First-principles data

| Compound | Space group | System | Method | Remark | Result | experiment |
|---|---|---|---|---|---|---|
| cubic perovskite KZnF3 | - | - | GGA-PBEsol | without LO-TO splitting | highest optical phonon frequency at Γ 422 cm-1 | highest zone-centre phonon = 408.1 cm⁻¹ (single crystal, infrared reflectivity at room temperature) |
| cubic Cu3Au | Fm-3m | - | PET-OMAD-S (machine-learned potential) | - | average volume per atom 13 Å3/atom | Cu3Au (Pm-3m): volume = 13.08 Å³/atom (diffraction) |
| ZnO | F-43m | - | GGA-PBEsol | - | κl,avg (300 K) 54.03 W m⁻¹ K⁻¹; direction-averaged lattice contribution to the thermal conductivity at room temperature with every element isotopically pure 60.62 W m⁻¹ K⁻¹ | ZnO (P63mc): thermal conductivity = 60 W/(m K) (ceramic, 298 K, 0.5% porosity) |
| rhombohedral Ca2PI | R-3m | -0.8% (11-20) biaxial strain | GGA-PBEsol | doubtful | me* 0.42 m0 | - |